| Compound | Space group | observed | Method | Result |
|---|---|---|---|---|
| Mn2Co2NiRhGa2 | #115 | - | r2SCAN | site moments (Mn) 3.39 μB; site moments (Ni) 0.52 μB; site moments (Rh) 0.16 μB; site moments (Ga) -0.07 μB |
| Na3Hg2F8 | #12 | - | r2SCAN | site moments (Hg) 0.16 μB |
| MnGe | #194 | MnGe (B20 cubic, P213): ordered moment 1.83 μB (for Mn, 10 K, neutron powder diffraction) | r2SCAN | site moments (Mn) 3.31 μB; site moments (Ge) -0.23 μB |
| FeNiZn | #107 | - | r2SCAN | site moments (Fe) 2.86 μB; site moments (Ni) 0.50 μB; site moments (Zn) -0.06 μB |